crystal	space group	system	experimental value	theory	result
Sc3Cd3CN	P3m1	-	-	r2SCAN+rVV10, with faces that a learned potential relaxed and DFT didn't	5 nm particle formation energy from slabs optimized with a machine learning potential rather than DFT -0.669 eV/atom
half-Heusler IrTiSb	No. 216	-	-	DFT-r2SCAN	clamped-ion dielectric permittivity ε(∞) 16.21; wavenumber of the lowest optical phonon at the Γ point 192 cm-1; top of the phonon spectrum at Γ with the LO–TO correction applied 264 cm-1
Hg8Sb3O4F15	No. 1	-	-	DFT-r2SCAN	calculated Kane energy parameter of the lowest vertical band-to-band transition 2.17 eV
Sr2BeMoN4	I-4	gap: HSE06, wavelength: 589, thickness: 500	-	an independent-particle absorption spectrum (PBE, shifted to HSE06's gap)	calculated absorption onset offset E_onset − Eg 0.04 eV; polarization-dependent absorption edge shift 0.32 eV; abs. coeff. (589 nm) 0.00 per μm; theoretical maximum solar cell efficiency for a film 500 nm thick 2.7 %; Abbe number Vd 12.8
Al3Sc3LiGe2	No. 189	-	-	DFT-PBEsol	calculated energy band gap 0.0 eV
ZrSrN2	No. 166	-	-	HSE06 with spin-orbit coupling	offset of the lowest direct bandgap above the fundamental bandgap (HSE06 hybrid functional with spin–orbit interaction) 0.56 eV; HSE06 band gap reduction due to spin-orbit coupling 0.02 eV
YLaO2Te	No. 63	-	-	DD-r2SCANH with spin-orbit coupling	calculated energy band gap 2.8 eV
tetragonal InKRb2F6	-	-	-	DFT-r2SCAN	net magnetization 0.0 μB per atom
RhThSb	No. 216	temperature: 300	-	Boltzmann equation in PET-OMat, on a structure that the potential relaxed and DFT didn't	relative coherence contribution to the lattice thermal conductivity at 300 K (BTE, machine-learned potential) 3 %; four-phonon scattering fraction for heat-carrying phonons at 300 K (BTE, MLIP) 11 %; phonon mean free path at 50% cumulative lattice thermal conductivity at 300 K (BTE, machine-learning potential) 19.7 nm
YSeI	No. 59	-	-	HSE06+D3	net magnetization 0.0 μB per atom
InPO4	No. 141	-	-	DFT-r2SCAN	electron effective mass 0.38 m_0
Ta2O5	No. 12	-	Ta2O5 (Pmmm): volume 12.73 Å³/atom (diffraction)	HSE06+D3	cell volume per atom 14 A^3/atom